## Mn4Co3 (R-3), (11-20)-oriented surface
r²SCAN results
surface energy per unit area: 2.5 J/m2

## CrB-type LaGa (Cmcm), (010) surface
r2SCAN+rVV10 results
workfunction: 2.6 eV

## Hf2Ta2Al3 (P6/mmm), (10-10) surface
r²SCAN results
surface energy per unit area: 2.2 J/m2

## InSbTe3 (R3m)
HSE results
remark: without spin-orbit coupling
theoretical VBM–CBM gap: 0.1 eV

## Ba2Pd8As (Amm2), (151)-oriented surface
r²SCAN results
surface energy per unit area: 1.1 J/m2

## Y3ReC3 (Cmcm), (111)-oriented surface
r²SCAN results
surface energy per unit area: 1.7 J/m2

## HfNb3Al2C2 (P63/mmc), (10-11)-oriented surface
r²SCAN results
surface energy per unit area: 2.4 J/m2

## c-In2O3, (111)-oriented surface
r2SCAN+rVV10 results
electron affinity at the semilocal level: 5.29 eV
ionisation energy I at the semilocal level: 6.94 eV
measured: electron affinity = 4.18 eV ((111) face, 300 K, photoemission); In2O3 (Ia-3): ionisation energy = 8.15 eV

## Cd5OS4 (I-4)
HSE results
mean atomic volume: 23 Å³/atom

## Li3Ga2 (R-3m), (01-15)-oriented surface
r²SCAN results
workfunction: 3.3 eV

## ScNbFe4 (F-43m)
r²SCAN results
ΔEf: -0.1 eV atom⁻¹

## Sc2Zn2In (P4/mbm), (210)-oriented surface
r²SCAN results
workfunction: 4.3 eV

## Cu2GaAlO4 (P-3m1), (10-10) surface
the study of adsorption in HSE06 (starting from r2SCAN's structures) results
adsorption energy E_ads of CO calculated with the HSE06 hybrid functional: -0.25 eV

## Ti2MoAu (P4/mmm)
r²SCAN results
mean atomic volume: 16 Å³/atom

## Mn3Al4 (I4/mmm), no spin
r²SCAN results
mean atomic volume: 12 Å³/atom

## ZrZn2Ga (P4/mmm), (111) surface
r²SCAN results
workfunction: 4.0 eV